In the lab, SnS (Fm-3m) shows a volume of 24.39 Å³/atom (diffraction). When rocksalt stannous sulfide in Fm-3m is calculated with DFT-LDA, the volume per atom is 23.2 Å^3/atom.
When monoclinic ordered Mg0.5Zn0.5SnO3 in Cm is calculated with MACE-MPA-0+D3(BJ) (machine-learned potential), the compression modulus is 97 GPa.
When rhombohedral WSTe in R3m (at 2 GPa) is calculated with TASK, the directionally averaged hole effective mass (harmonic mean) is 0.645 m_e.
When tetragonal CoSbO3 in P4mm (+1.6% biaxial strain in the (001) plane) is calculated with rev-vdW-DF2, the maximum site-projected spin moment is 2.548 Bohr magnetons, the E_strain is 4.031 meV per atom and the mean in-plane stress (negative in compression) is 3.307 GPa.
When trigonal Cu2Au in P-3m1 is calculated with GGA-PBEsol (remark: without LO-TO splitting), the highest-frequency Γ mode without LO–TO splitting is 238 cm-1.
We ran GGA-PBEsol on orthorhombic Zn2TlNaF6 in Pmm2 and found that its static dielectric constant ε_0 is 24.6.
In the lab, unstrained SiC (3C, F-43m) shows a smallest direct gap of 6.0 eV (298 K). When 4H-carborundum (+3% biaxial strain in the (0001) plane) is calculated with TASK, the calculated direct band gap is 4.149 eV.
When cubic YF3 (yttrium(III) fluoride) in Fm-3m is calculated with DFT-LDA, the calculated energy gap is 5.87 eV.